DFT results

We ran HSE06@PBE on a 2D sheet of monoclinic indium(II) selenide (1-layer slab) and found that its calculated band gap E$_{g}$ is 2.34 eV. Experiment gives InSe (R3m) a band gap of 1.48 eV (nanostructure, 5 layers, 300 K, Photoluminescence).
When zinc replacing gallium ($\mathrm{Zn_{Ga}}$) (site 1 of 2) in indium gallium arsenide (InGa$_{2}$As$_{3}$) [P2$_{1}$, no. 4] (1 out of 8) is calculated with GGA-PBEsol (remark: doubtful), the ΔE$_{sub}$ is 0.60 eV.
When a (110) slab of thorium(IV) silicate (ThSiO$_{4}$) [I4$_{1}$/amd, no. 141] (film thickness 10.1 Å) is calculated with HSE06 hybrid DFT, the CBM depth below vacuum is 2.27 eV.
When a neutral Se-on-S antisite (site 1 of 3) in Sn4S5Se3 [R3m] (24-atom cell) is calculated with r2SCAN meta-GGA, the average nearest-neighbor outward relaxation at the defect site is 0.011 Å and the largest host-atom relaxation distance is 0.029 Å.
We ran GGA-PBEsol on ordered In$_{0.5}$Ga$_{0.5}$N (010) [Cm, no. 8] (film thickness 10.1 Å) and found that its CBM depth below vacuum is 4.70 eV.
When intermetallic AuCu$_{3}$Sn$_{4}$ (010) [C2/m, no. 12] (film thickness 6.4 Å) is calculated with GGA-PBE, the calculated band gap E$_{g}$ is 0.00 eV.
We ran PW91 on Na$_{2}$Zn$_{2}$SiSe [P4mm, no. 99] and found that its hole effective mass (harmonic mean over directions) is 0.246 m₀.
We ran PET-MAD-S 1.6 (machine-learned potential) on Sn$_{2}$Pt$_{2}$S$_{2}$SbSe$_{5}$ [Cm, no. 8] (near pair) (remark: doubtful: it includes the strain energy of another functional's geometry) and found that its pair binding energy (negative = bound) is -0.229 eV.